First-principles data

We ran SevenNet-l3i5+D3(BJ) (machine-learned potential) on Cu2InAlTe4 (I-4) and found that its elastic tensor component C44 is 27.57 GPa, its ν_H is 0.343, its isotropic aggregate V_P is 3.738 km/s, its v_t (polycrystal) is 1.830 km/s and its Debye temperature derived from elastic moduli is 200.8 K.

When palladium is calculated with PBE, the elastic tensor component C44 is 63.83 GPa, the ν_H is 0.382, the isotropic aggregate V_P is 4.431 km/s, the v_t (polycrystal) is 1.934 km/s and the Debye temperature derived from elastic moduli is 261.8 K. Experiment gives Pd (Fm-3m) a C44 of 71.37 GPa (single crystal, 293 K, ultrasonic), a Poisson's ratio of 0.39 (polycrystal, 295 K), a longitudinal speed of sound of 4540 m/s (fcc, 293 K), a transverse speed of sound of 1900 m/s (fcc) and a Debye temperature of 270 K (fcc).

We ran revPBE on L12 Fe3Pd (Pm-3m) and found that its elastic tensor component C44 is 50.35 GPa, its maximum site-projected spin moment is 2.751 μ_B and its ν_H is 0.453.

When PZT 50/50 (P4/mmm) is calculated with SevenNet-0 (machine-learned potential), the elastic tensor component C44 is 65.61 GPa.

We ran revPBE on copper and found that its elastic tensor component C44 is 72.43 GPa. When it is measured, the C44 is 75.6 GPa (cubic, single crystal).

When AgNiZn (P-62m) is calculated with SevenNet-0 (machine-learned potential), the elastic tensor component C44 is 35.78 GPa, the ν_H is 0.426, the isotropic aggregate V_P is 3.946 km/s, the v_t (polycrystal) is 1.415 km/s and the Debye temperature derived from elastic moduli is 196.3 K.

We ran GFN1-xTB (tight binding) on boron phosphide (R-3m) and found that its elastic tensor component C44 is 114.2 GPa, its ν_H is 0.195, its empirical-model Hv is 18.91 GPa, its isotropic aggregate V_P is 10.73 km/s, its v_t (polycrystal) is 6.610 km/s and its Debye temperature derived from elastic moduli is 945.6 K. As measured, BP (F-43m) has a Poisson's ratio of 0.19, a Vickers hardness of 33 GPa (indentation) and a Debye temperature of 985 K.

When gold is calculated with r2SCAN, the elastic tensor component C44 is 26.63 GPa, the ν_H is 0.442, the isotropic aggregate V_P is 3.109 km/s, the v_t (polycrystal) is 1.005 km/s and the Debye temperature derived from elastic moduli is 131.0 K. Measurements on it find a C44 of 42 GPa (fcc), a Poisson's ratio of 0.42 (fcc), a longitudinal speed of sound of 3240 m/s (293 K, hard-drawn), a transverse speed of sound of 1.225 km/s (cubic, 0 K) and a Debye temperature of 170 K (fcc, 298 K).

When Ga3P2As (P3m1) (on the lattice of In3P2As) is calculated with GFN1-xTB (tight binding), the elastic tensor component C44 is 24.46 GPa, the ν_H is 0.149, the isotropic aggregate V_P is 4.194 km/s, the v_t (polycrystal) is 2.693 km/s and the Debye temperature derived from elastic moduli is 293.4 K.

When RuNiSi4 (R-3m) is calculated with PET-OMat-S (machine-learned potential), the elastic tensor component C44 is 36.75 GPa, the ν_H is 0.401, the isotropic aggregate V_P is 6.061 km/s, the v_t (polycrystal) is 2.467 km/s and the Debye temperature derived from elastic moduli is 342.2 K.

When platinum is calculated with revTPSS, the elastic tensor component C44 is 75.35 GPa. Experiment gives Pt (Fm-3m) a C44 of 76.5 GPa (fcc).

When LiAl5S8 (F-43m) is calculated with PBE, the elastic tensor component C44 is 56.44 GPa, the ν_H is 0.287, the isotropic aggregate V_P is 6.988 km/s, the v_t (polycrystal) is 3.821 km/s and the Debye temperature derived from elastic moduli is 481.5 K.

We ran PET-MAD-S 1.6+D3(BJ) (machine-learned potential) on SnSiO4 (P-421m) and found that its elastic tensor component C44 is 138.2 GPa, its ν_H is 0.260, its isotropic aggregate V_P is 8.481 km/s, its v_t (polycrystal) is 4.832 km/s and its Debye temperature derived from elastic moduli is 748.5 K.

When Mg2ZnSTe2 (P3m1) is calculated with MACE-MPA-0+D3(BJ) (machine-learned potential), the elastic tensor component C44 is 8.54 GPa, the ν_H is 0.376, the isotropic aggregate V_P is 3.813 km/s, the v_t (polycrystal) is 1.702 km/s and the Debye temperature derived from elastic moduli is 187.1 K.

We ran PET-MAD-S 1.6 (machine-learned potential) on Hf3ZrNb2N6 (P3m1) and found that its elastic tensor component C44 is 168.5 GPa, its ν_H is 0.285, its isotropic aggregate V_P is 5.889 km/s, its v_t (polycrystal) is 3.228 km/s and its Debye temperature derived from elastic moduli is 474.9 K.

We ran PET-OMat-S (machine-learned potential) on RuCo3GeSi3 (R3) and found that its elastic tensor component C44 is 95.55 GPa, its ν_H is 0.293, its isotropic aggregate V_P is 6.507 km/s, its v_t (polycrystal) is 3.518 km/s and its Debye temperature derived from elastic moduli is 512.2 K.